Computed values

With PBE+D3(BJ), we obtain for an ultrathin sheet of 2H-S₂V in P6₃/mmc (2 layers thick) a density of states within about 0.2 eV of the Fermi level of 0.352 states/eV per atom, a spin polarisation near the Fermi level of -23.10 % and a largest spin moment on one atom of 0.790 μB. Calculations on an ultrathin sheet of HfTe₂ in P3̄m1 (3 layers thick) with PW91 yield a density of states within about 0.2 eV of the Fermi level of 0.285 states/eV per atom. With PBE, we obtain for a neutral Be vacancy in BeZnSe2 in P3m1 (36-atom cell, from the pure elements) a formation energy of 2.9 eV. Calculations on perovskite BaO₃Sn with PBE yield a formation energy of -2.2 eV/atom. Experimentally, Li2MnO3 (C2/m) has an ordered moment of 2.29 μB (for Mn, roughly, at 10 K, by neutron diffraction, on a single crystal). Calculations on layered Li₂MnO₃ in C2/m with r2SCAN yield a largest spin moment on one atom of 2.482 μB. Calculations on a sheet of SnGeS4 in I41/a (1 layer) with r2SCAN+D3(BJ) (remark: doubtful) yield a hole mass (harmonic mean over directions) of 0.737 m_e. Calculations on a (112̄0)-oriented film of Bi₂CaMg₂ (about 10 Å thick, with arsenic in place of the outermost bismuth) with PBE yield a calculated smallest direct gap of 0.646 eV. With PBE, we obtain for a (100)-oriented surface of CaCu₂Si₂ in I4/mmm (6.1 Å thick film) a density of states within about 0.2 eV of the Fermi level of 0.352 states/eV per atom. Calculations on a (001) film of Al2Si2O7 (about 9 Å thick (on the ordered crystal's own axes), with Sc for the outermost Al) with HSE06 yield an electron affinity of 1.2 eV. Calculations on a (112̄0)-oriented surface of BaHfO₂ in R3m (5.5 Å thick film) with PBEsol yield a mean distance to the nearest neighbour of 2.066 Å, a distance between the film's outermost nuclei of 5.153 Å and a shortest distance between two atoms of 1.889 Å. Calculations on MgSe₂Sr in P4/mmm with PET-OMAD-S (machine-learned potential) yield a bulk modulus of 53 GPa. Calculations on Ga-site Cd (Cd_Ga) (site 2 of 6) in ordered In₀.₂₅Ga₀.₇₅Se₀.₆₂₅S₀.₃₇₅ in P3m1 (16.7% Cd doping) with PBE+D3(BJ) (remark: doubtful) yield a lattice constant c of 31.84 Å.